Calculated properties

r2SCAN meta-GGA run on tetragonal CoGaIr2 (P4/mmm, No. 123) (remark: not the ground state; doubtful) finished: lowest optical phonon at the zone centre (negative if imaginary) = 80.37 cm⁻¹
optB86b-vdW run on tetragonal AuV (P4/mmm, No. 123) finished: volume = 15.2 Å³/atom
r2SCAN meta-GGA run on tetragonal CN2Nb4 (I-4m2, No. 119) finished: volume = 12.1 Å³/atom
HSE06 hybrid DFT run on CaTiF5 (C2/c) finished: formation energy = -3.86 eV/atom
DFT-LDA run on orthorhombic MoSi6W2 (C222, No. 21) finished: formation energy = -0.44 eV/atom
MACE-MPA-0 (machine-learned potential) run on trigonal In2Ni2Sb (P-3m1, No. 164), in the unit cell of Au2In2Sb finished: lowest optical phonon at the zone centre (negative if imaginary) = 17.44 cm⁻¹
PET-OMat-S (machine-learned potential) run on monoclinic AgF2 (P2_1/c, No. 14), +1% biaxial (001) strain at constant perpendicular cell length finished: lowest optical phonon at the zone centre (negative if imaginary) = 58.37 cm⁻¹
AK13 run on cubic Li2RbSb (Fm-3m, No. 225) finished: mean electronic relative permittivity = 6.500, long-wavelength refractive index (mean over directions) = 2.550, birefringence (extraordinary less ordinary index) = 0.000
GGA-PBEsol run on rhombohedral BaF6Ir (R-3m, No. 166), +1.5% biaxial strain parallel to (11-20) finished: net magnetic moment = 0.12 μB/atom
GGA-PBEsol run on Ru2Co2Ni (P2/m) finished: volume = 11.8 Å³/atom
LAK run on monoclinic GeLa (P2_1/m, No. 11) finished: density of states within about 0.4 eV of the Fermi level = 0.702 states/eV per atom
GFN1-xTB (tight binding) run on rock-salt InN (Fm-3m), +4.5% shear strain between [110] and [001] finished: energy relative to the unstrained cell = 4.565 meV/atom, shear stress = 2.264 GPa
HSE06+D3 run on trigonal Ga3I3SeTe2Zn3 (P31m, No. 157), in the unit cell of Hg3Ga3Te2SeI3 (remark: without LO-TO splitting) finished: highest zone-center phonon frequency = 280 cm-1
r2SCAN meta-GGA run on Ga2TaNbO8 (P2) finished: computed smallest direct gap = 3.875 eV
PET-OMat-S (machine-learned potential) run on orthorhombic NiSi2 (Cmce, No. 64) finished: volume = 12.9 Å³/atom; vs experimental value: NiSi2 (Fm-3m): volume = 13.17 Å³/atom (diffraction)
PET-OMAD-S (machine-learned potential) run on rhombohedral Mo4Nb3 (R-3m, No. 166) finished: elastic constant C44 = 92.38 GPa, Poisson's ratio (Hill average) = 0.344, longitudinal speed of sound in a polycrystal = 5.643 km/s, transverse speed of sound in a polycrystal = 2.752 km/s, elastic Debye temperature = 363.9 K